IrGe (No. 194); RPA@r2SCAN; formation energy: -0.24 eV per atom [experiment: IrGe (Pnma): formation enthalpy = -66.21 kJ/mol (direct synthesis calorimetry)]
CsKAgF5 (Pmmm), 3 + 3 superlattice; PET-MAD-S 1.6 (machine-learned potential); formation energy: -2.15 eV per atom